Calculations on the copper technetium oxide CuTcO4 (#88) with r²SCAN yield a bulk modulus of 37 GPa. Calculations on Bi11FMnO29S6 (#1) with r²SCAN yield a volume of 14.1 Å³/atom. Calculations on HfZr2Se6 (P-3m1) with r²SCAN+D4 yield a magnetic moment of 0.00 μB/atom. With r²SCAN+U, we obtain for the potassium manganese oxide KMnO4 (#62) a volume of 15.6 Å³/atom. Measurements on it find a volume of 16.20 Å³/atom (diffraction). With r²SCAN, we obtain for the (001) surface of ScZr3C4 (I4/mmm) (remark: on the ScZrC2 side of (001)) a barrier to splitting gaseous NH3 in r2SCAN of 0.00 eV. Calculations on the molybdenum gallium boride Mo2GaB2 (#127) with r²SCAN yield a density of 8.60 g/cm³, an energy above competing phases of 160 meV/atom, a cohesive energy of 5.55 eV/atom and a states at Fermi level of 0.50 per eV per atom. Calculations on tetragonal S2Si (#122) with r²SCAN yield a bulk modulus of 30 GPa. With r²SCAN+U, we obtain for the strontium manganese titanium oxide Sr4MnTiO8 (#65) a shear modulus of 84 GPa and a Young's modulus of 210 GPa. Calculations on the calcium vanadium oxide CaV2O6 (#148) with r²SCAN yield a volume of 13.6 Å³/atom. With r²SCAN+rVV10, we obtain for intermetallic Nb3V (#225) a largest atomic moment of 1.53 μB, a magnetisation of 0.00 T, a size of the spin polarisation at Fermi level of 0.00 % and a lead of parallel spins over the best other order of -46 meV per magnetic atom. Calculations on La4NO (#129) with r²SCAN yield a formation energy of -1.54 eV/atom. Calculations on C2Hg3MoNb3Pd (#164) with r²SCAN yield a formation energy of -0.26 eV/atom.